formula; symmetry; system; theory; result; observed
NbCs2O3F; I4mm; -; DFT-HSE06; "density 5.356 g/cm³; mean distance to the nearest neighbour 2.237 Å; lattice constant a 4.028 Å; lattice constant c 16.27 Å; mean distance from the Cs site to its 9 nearest neighbours 3.109 Å"; -
MgSb2O6; P-31m; -; DFT-HSE06; "density 5.742 g/cm³; mean distance to the nearest neighbour 2.009 Å; lattice constant a 5.168 Å; lattice constant c 4.548 Å; mean distance from the Sb site to its 6 nearest neighbours 1.987 Å"; "a = 5.116, c = 4.538 Å (powder XRD); MgSb2O6 (bystromite, P42/mnm): density = 5.7 g/cm³"
BaLuLiS2Te; Cmcm; -; DFT-r2SCAN; "density 5.200 g/cm³; mean distance to the nearest neighbour 2.613 Å; lattice constant a 4.111 Å; lattice constant b 14.45 Å; lattice constant c 10.98 Å; mean distance from the Li site to its 4 nearest neighbours 2.491 Å"; -
cubic Cu3N; -; +1.6% isotropic strain within the (110) plane; DFT-r2SCAN; "density 6.168 g/cm³; mean distance to the nearest neighbour 1.900 Å; shortest distance from Cu to its first shell of neighbours 1.893 Å; longest distance from Cu to its first shell of neighbours 1.924 Å; strain normal to the (110) plane -1.704 %"; unstrained Cu3N (D0_9, Pm-3m): density = 5.84 g/cm³
Pb2CaO5; P-1; -; DFT-r2SCAN; "density 7.487 g/cm³; mean distance to the nearest neighbour 2.154 Å; lattice constant a 5.700 Å; lattice constant b 6.385 Å; lattice constant c 7.759 Å; mean distance from the Pb site to its first shell of neighbours 2.168 Å"; -
Sn5SSe4; I4/m; -; DFT-PBEsol; "density 6.083 g/cm³; mean distance to the nearest neighbour 2.916 Å; lattice constant a 9.329 Å; lattice constant c 5.906 Å; mean distance from the Sn site to its 6 nearest neighbours 2.952 Å"; -
PInO3; Pnma; -; DFT-r2SCAN; "density 5.309 g/cm³; mean distance to the nearest neighbour 1.727 Å; lattice constant a 6.340 Å; lattice constant b 7.793 Å; lattice constant c 4.907 Å; mean distance from the P site to its 8 nearest neighbours 2.532 Å"; -
K3SF; Pm-3m; -; DFT-HSE06; "density 2.163 g/cm³; mean distance to the nearest neighbour 2.737 Å; lattice constant a 5.056 Å; mean distance from the K site to its 2 nearest neighbours 2.528 Å"; -
Cu3Na3P2S8; P1; -; DFT-HSE06; "density 2.909 g/cm³; mean distance to the nearest neighbour 2.226 Å; lattice constant a 6.187 Å; lattice constant b 6.296 Å; lattice constant c 8.476 Å; mean distance from the Na site to its 4 nearest neighbours 2.774 Å"; -
FeScBa2O6; P4/mmm; P4/mmm configuration, 67% heteroatomic pairs; DFT-r2SCAN; "density 5.985 g/cm³; mean distance to the nearest neighbour 2.104 Å"; -
Hg2SnSTe2; P3m1; -; DFT-PBEsol; "density 7.064 g/cm³; mean distance to the nearest neighbour 2.744 Å; lattice constant a 4.700 Å; lattice constant c 9.919 Å; mean distance from the Sn site to its 4 nearest neighbours 2.779 Å"; -
InAu; P21/m; -; DFT-r2SCAN; "density 12.17 g/cm³; mean distance to the nearest neighbour 2.813 Å; lattice constant a 6.273 Å; lattice constant b 3.835 Å; lattice constant c 7.074 Å; β of the conventional cell 90.00 °"; -
Fe6SiGe; P4/mmm; spin polarisation off; DFT-PBEsol; "density 8.652 g/cm³; mean distance to the nearest neighbour 2.433 Å"; -
Au8In2Sb; C2/m; -; DFT-PBEsol; "density 15.00 g/cm³; mean distance to the nearest neighbour 2.788 Å; lattice constant a 8.004 Å; lattice constant b 13.03 Å; lattice constant c 5.464 Å; β of the conventional cell 131.5 °"; -
Sn6SSeTe4; P-3m1; -; DFT-r2SCAN; "density 6.154 g/cm³; mean distance to the nearest neighbour 3.081 Å; lattice constant a 4.401 Å; lattice constant c 21.46 Å; mean distance from the Sn site to its 6 nearest neighbours 3.109 Å"; -
Cu2CoSc3; P4/mmm; -; DFT-PBEsol; "density 5.579 g/cm³; mean distance to the nearest neighbour 2.731 Å; lattice constant a 3.154 Å; lattice constant c 9.604 Å; mean distance from the Cu site to its 14 nearest neighbours 2.947 Å"; -
Pb2TiSrO6; P4mm; -; DFT-r2SCAN; "density 7.576 g/cm³; mean distance to the nearest neighbour 2.102 Å; lattice constant a 3.972 Å; lattice constant c 8.972 Å; mean distance from the Sr site to its 12 nearest neighbours 2.868 Å"; -
TiSn2HfS8; C2/m; -; DFT-r2SCAN; "density 4.388 g/cm³; mean distance to the nearest neighbour 2.498 Å; lattice constant a 12.48 Å; lattice constant b 7.337 Å; lattice constant c 7.140 Å; β of the conventional cell 123.5 °"; -
AlRuNb4C2; P-6m2; -; DFT-r2SCAN; "density 7.665 g/cm³; mean distance to the nearest neighbour 2.339 Å; lattice constant a 3.091 Å; lattice constant c 13.71 Å; mean distance from the Nb site to its 3 nearest neighbours 2.182 Å"; -
GaMoOF2; P4/mmm; -; DFT-r2SCAN; "density 5.192 g/cm³; mean distance to the nearest neighbour 2.200 Å; lattice constant a 4.269 Å; lattice constant c 3.855 Å; mean distance from the Ga site to its 12 nearest neighbours 2.924 Å"; -
W3TiS6Te2; Imm2; -; r²SCAN+D3(BJ); "density 7.211 g/cm³; mean distance to the nearest neighbour 2.454 Å; lattice constant a 3.258 Å; lattice constant b 25.99 Å; lattice constant c 5.695 Å; mean distance from the Ti site to its 6 nearest neighbours 2.434 Å"; -
Al2CuCo3; Cm; -; DFT-PBEsol; "density 7.103 g/cm³; mean distance to the nearest neighbour 2.403 Å; lattice constant a 9.130 Å; lattice constant b 2.869 Å; lattice constant c 5.449 Å; β of the conventional cell 105.4 °"; -
InAl3P4; Amm2; -; DFT-HSE06; "density 3.064 g/cm³; mean distance to the nearest neighbour 2.386 Å; lattice constant a 3.940 Å; lattice constant b 7.885 Å; lattice constant c 11.15 Å; mean distance from the In site to its 4 nearest neighbours 2.504 Å"; -
WZr8; I4/mmm; -; DFT-r2SCAN; "density 7.592 g/cm³; mean distance to the nearest neighbour 2.969 Å; lattice constant a 10.84 Å; lattice constant c 3.404 Å; mean distance from the W site to its 8 nearest neighbours 2.887 Å"; -
Nb2ScO6; P21; -; DFT-r2SCAN; "density 5.061 g/cm³; mean distance to the nearest neighbour 1.988 Å; lattice constant a 5.722 Å; lattice constant b 4.763 Å; lattice constant c 7.889 Å; β of the conventional cell 94.31 °"; -
BiPbCa2O6; R3; -; DFT-r2SCAN; "density 6.702 g/cm³; mean distance to the nearest neighbour 2.205 Å; lattice constant a 5.815 Å; lattice constant c 15.03 Å; mean distance from the Pb site to its 6 nearest neighbours 2.222 Å"; -
Pd2Yb; Fd-3m; -; DFT-r2SCAN; density 11.82 g/cm³; -
NbTaSc2O8; P2; -; DFT-r2SCAN; "density 5.812 g/cm³; mean distance to the nearest neighbour 1.951 Å; lattice constant a 4.822 Å; lattice constant b 5.699 Å; lattice constant c 5.114 Å; β of the conventional cell 91.29 °"; -
Be3Cd3S2Se4; P3m1; -; DFT-HSE06; "density 4.764 g/cm³; mean distance to the nearest neighbour 2.308 Å; lattice constant a 3.888 Å; lattice constant c 19.82 Å; mean distance from the Be site to its 4 nearest neighbours 2.295 Å"; -
CaLaNi4As4; P4/mmm; -; DFT-r2SCAN; "density 7.027 g/cm³; mean distance to the nearest neighbour 2.513 Å; lattice constant a 4.075 Å; lattice constant c 10.15 Å; mean distance from the Ni site to its 4 nearest neighbours 2.348 Å"; -
Co5Cr; P4/mmm; -; DFT-PBEsol; "density 9.272 g/cm³; mean distance to the nearest neighbour 2.438 Å; lattice constant a 2.440 Å; lattice constant c 10.43 Å; mean distance from the Co site to its 12 nearest neighbours 2.444 Å"; -
NaTbO2; Imma; -; DFT-PBEsol; "density 6.643 g/cm³; mean distance to the nearest neighbour 2.303 Å; lattice constant a 6.687 Å; lattice constant b 9.650 Å; lattice constant c 6.629 Å"; -